| crystal | symmetry | functional | volume per atom [Å3/atom] | measured |
|---|---|---|---|---|
| orthorhombic Ti₆VGa | Amm2, no. 38 | r²SCAN | 17 | - |
| CuNb2O6 | C2/m | r²SCAN | 12 | CuNb2O6 (Pbcn): volume = 11.26 Å³/atom (diffraction) |
| Yb2Zn3Ge3 | C2/m | r²SCAN | 19 | - |
| monoclinic Y₄AlSeS₂ | P2/m, no. 10 | r²SCAN | 23 | - |
| Y2Au4Ga5 | Fmmm | r²SCAN | 20 | - |
| monoclinic ZrAs₈O₁₈ | C2/c, no. 15 | r²SCAN | 14 | - |
| orthorhombic Ca₂MgRh₂ | Immm, no. 71 | r²SCAN | 21 | - |
| orthorhombic Ca₃Cu₆As₅ | Pmmn, no. 59 | r²SCAN | 17 | - |
| orthorhombic SrCuCrSe₃ | Cmcm, no. 63 | r²SCAN | 21 | - |
| monoclinic Mg₂ZrTa₃N₆ | C2/m, no. 12 | r²SCAN | 11 | - |
| NaMgAuTe2 | P2/c | r²SCAN+rVV10 | 29 | - |
| monoclinic MnInVF₆ | C2, no. 5 | r²SCAN+U | 17 | - |
| Hf3AuN | Cmcm | r²SCAN | 17 | - |
| LaNiRh | Imma | r²SCAN | 17 | - |
| rhombohedral Na₃Y₃HfS₈ | R3̄m, no. 166 | r²SCAN | 24 | - |
| CoFe2(PO4)3 | R-3c | r²SCAN+U | 12 | - |